DFT results

Within rSCAN, ordered PdGe$_{0.5}$Si$_{0.5}$ (space group Pmn2$_{1}$) is found to have a density of states within about 0.2 eV of the Fermi level of 0.237 states/eV per atom.

Within DFT (r2SCAN), NiTaSi$_{2}$ (space group I4/mmm) is found to have a volume of 13.4 Å³/atom.

Within PBE0, zinc-blende aluminium nitride is found to have a theoretical smallest direct gap of 6.458 eV. In the lab, AlN (F-43m) shows a smallest direct gap of 5.93 eV (film, spectroscopic ellipsometry).

NiGd$_{2}$B$_{10}$ (space group Pbam) was studied in PBE+U, where its energy of formation equals -0.51 eV/atom.

B2 AuMg (space group Pm$\bar{3}$m) was studied in DFT-PBEsol, where its density of states within about 0.4 eV of the Fermi level equals 0.277 states/eV per atom and its highest zone-centre vibration of the computed cell equals 263.5 cm⁻¹.

Within DFT-PBE, a nanosheet of gallium monosulfide (GaS) (in-plane strain: +1.2%, biaxial) is found to have an ionization energy of 6.14 eV.

Within DFT-PBE, ordered Cd$_{0.5}$Zn$_{0.5}$S (space group R3m) (+1.12% shear, axes [11$\bar{2}$0] and [1$\bar{1}$00]) is found to have a mean distance to the nearest neighbour of 2.408 Å, a shortest distance from Zn to its first shell of neighbours of 2.346 Å and a longest distance from Zn to its first shell of neighbours of 2.429 Å.

A sheet of CrPS4 (-1% biaxial strain in its plane) was studied in DFT-PBE, where its electron affinity equals 4.96 eV.